Ti4MnFe [P4/mmm]
functional: r2SCAN meta-GGA
cell volume per atom: 14.8 A^3/atom

La5Ni2Bi [I4/mcm]
functional: r2SCAN meta-GGA
cell volume per atom: 29.0 A^3/atom

Rb3KCr2Cl9 [P-3m1]
functional: r2SCAN+U+rVV10
cell volume per atom: 27.5 A^3/atom

Sr6La2Al5Ta3O24 [R-3m, rhombohedral]
functional: r2SCAN meta-GGA
cell volume per atom: 11.6 A^3/atom

Ba2ZnH6 [Fm-3m, cubic]
functional: r2SCAN meta-GGA
cell volume per atom: 13.8 A^3/atom

TlMn2InCl6 [C2/c, monoclinic]
functional: r2SCAN+U+rVV10
cell volume per atom: 28.5 A^3/atom

ScNi7 [P-6m2]
functional: r2SCAN meta-GGA
cell volume per atom: 11.5 A^3/atom

ScTaAg [P4/nmm, tetragonal]
functional: r2SCAN meta-GGA
cell volume per atom: 19.3 A^3/atom

CsGaHP3O10 [Pca21, orthorhombic]
functional: r2SCAN meta-GGA
cell volume per atom: 14.4 A^3/atom
measured: CsGaHP3O10 (C2): volume 14.22 Å³/atom (295 K, diffraction)

Mn2Ni5Zn2 [C2/m]
functional: r2SCAN meta-GGA
cell volume per atom: 11.8 A^3/atom

NdPuN2I [P21/m, monoclinic]
functional: r2SCAN meta-GGA
cell volume per atom: 23.9 A^3/atom

YbFe2O4 [C2/m]
functional: r2SCAN+U
cell volume per atom: 12.4 A^3/atom
measured: YbFe2O4 (R-3m): volume 12.33 Å³/atom (diffraction)

CaGa2MoO6 [C2/c, monoclinic]
functional: r2SCAN+U
cell volume per atom: 12.4 A^3/atom

Sc3Au2Ga3 [Cmcm, orthorhombic]
functional: r2SCAN meta-GGA
cell volume per atom: 18.8 A^3/atom

La2AlSiBr2 [P3m1, trigonal]
functional: r2SCAN+rVV10
cell volume per atom: 28.6 A^3/atom

LaYMgIn [F-43m, cubic]
functional: r2SCAN meta-GGA
cell volume per atom: 28.8 A^3/atom

Ca4PbS5 [C2/m, monoclinic]
functional: r2SCAN meta-GGA
cell volume per atom: 23.9 A^3/atom

Ag3Zn13 [Amm2, orthorhombic]
functional: r2SCAN meta-GGA
cell volume per atom: 14.7 A^3/atom

NdCu4Al8 [I4/mmm, tetragonal]
functional: r2SCAN meta-GGA
cell volume per atom: 15.2 A^3/atom

Rb2KTlCl4 [P2/m, monoclinic]
functional: r2SCAN+rVV10
cell volume per atom: 33.1 A^3/atom

NbMoSn4 [I4/mcm]
functional: r2SCAN meta-GGA
cell volume per atom: 22.0 A^3/atom

Cr2UTcO8 [Cmmm, orthorhombic]
functional: r2SCAN+U
cell volume per atom: 11.2 A^3/atom

ordered Mg0.25Cd0.75Br2 [R-3m, rhombohedral]
functional: r2SCAN+rVV10
cell volume per atom: 28.3 A^3/atom

Pu2ClF6 [Immm]
functional: r2SCAN+U
cell volume per atom: 15.3 A^3/atom

Ni2Ru3Rh6 [P-1, triclinic]
functional: r2SCAN meta-GGA
cell volume per atom: 13.2 A^3/atom

Fe14CoGa [Cmmm, orthorhombic]
functional: r2SCAN meta-GGA
cell volume per atom: 11.8 A^3/atom

SrPtGa [Pnma, orthorhombic]
functional: r2SCAN meta-GGA
cell volume per atom: 21.9 A^3/atom

FeSi (iron monosilicide) [P21/c, monoclinic]
functional: r2SCAN meta-GGA
cell volume per atom: 10.9 A^3/atom

AlCrS3 [Pnma, orthorhombic]
functional: r2SCAN meta-GGA
cell volume per atom: 20.6 A^3/atom

C9H12BrN3O4S [P-1, triclinic]
functional: r2SCAN+rVV10
cell volume per atom: 9.8 A^3/atom

Zr2ZnAs [Amm2, orthorhombic]
functional: r2SCAN meta-GGA
cell volume per atom: 18.6 A^3/atom

Ba8Si6Bi [Pbcn, orthorhombic]
functional: r2SCAN meta-GGA
cell volume per atom: 35.3 A^3/atom